formula & space group & case & method & remark & result & experiment \\
\hline
monoclinic Co4B3 & #15 & +0.5% axial strain in the [100] direction & GGA-PBEsol & - & V/N 8.0 Å3/atom & - \\
cubic Hf3Ge & #223 & lattice parameters set to Nb3Ge values & PET-OMat-S (machine-learned potential) & - & Voigt–Reuss–Hill shear modulus 77.55 GPa; E_VRH 205.7 GPa; C11 356.8 GPa; C12 117.1 GPa; C44 57.52 GPa; Poisson's ratio (Hill) 0.326 & - \\
tetragonal KLaHf2O6 & #121 & - & MACE-MPA-0+D3(BJ) (machine-learned potential) & without LO-TO splitting & top zone-centre optical mode 769 cm-1 & - \\
BaCaVO4 & I4mm & - & GGA-PBE & - & electronic DOS in a window of about ±0.2 eV centered on the Fermi energy 0.362 states/eV per atom; electron spin polarization in an energy window around E_F 85.14 %; largest atomic spin magnetic moment 0.780 μ_B & - \\
monoclinic IrPdNi2Si4 & #6 & +2% equibiaxial strain in (010), other strain components zero & GGA-PBE & - & electronic DOS in a window of about ±0.2 eV centered on the Fermi energy 0.297 states/eV per atom & - \\
HInO2 & Pmn21 & - & GW (G0W0@PBE) & - & computed bandgap 3.02 eV & optical gap = 3.7 eV (at an unstated temperature, by diffuse reflectance, on a powder) \\
Li6NBr3 & I4/m & -4.5% uniaxial strain along [100] & GGA-PBE & - & elastic strain energy 3.883 meV atom⁻¹; tension-positive uniaxial stress -1.440 GPa & - \\
orthorhombic BiSbO4 & #65 & +1.6% axial strain in the [001] direction & RPBE+D3 & - & computed bandgap 0.76 eV & - \\
trigonal NaMgCrF6 & #150 & - & PBE+U & - & ΔE_f -3.32 eV atom⁻¹ & - \\
cubic WO3 & - & - & rev-vdW-DF2 & - & transverse elastic wave velocity in the polycrystal 4.321 km s⁻¹; Debye temperature from elastic wave velocities 598.0 K & WO3 (phase not stated): Debye temperature = 380 K (1 to 55 K, calorimetric, heat capacity) \\
trigonal H2NiO2 & #164 & at a pressure of 2 GPa & B3LYP & - & largest atomic spin magnetic moment 1.684 μ_B & H2NiO2 (beta, brucite type, P-3m1) at ambient pressure: ordered moment = 2 μB (powder, for Ni, neutron diffraction) \\
cubic In2CuSn & #225 & - & GGA-PBEsol & doubtful & electronic DOS in a window of about ±0.2 eV centered on the Fermi energy 0.545 states/eV per atom; average Fermi velocity 8.017 10⁵ m/s & - \\
YBCO (YBa2Cu3O7) & - & +1% uniaxial strain along [100] & r²SCAN & doubtful & electronic DOS in a window of about ±0.4 eV centered on the Fermi energy 0.284 states/eV per atom; elastic strain energy 0.465 meV atom⁻¹ & - \\
trigonal Ag2Al3 & #164 & - & r²SCAN & - & electronic DOS in a window of about ±0.2 eV centered on the Fermi energy 0.260 states/eV per atom & - \\
orthorhombic GeSiC2 & #38 & - & GFN1-xTB (tight binding) & doubtful: it relaxed to a cell whose proportions differ from the given one's by over 8% & V/N 17.6 Å3/atom & - \\
GeSiO4 & Cmmm & +2% biaxial strain in the (001) plane, other dimensions held & GW (G0W0@PBE) & - & computed minimum vertical band gap 4.978 eV & - \\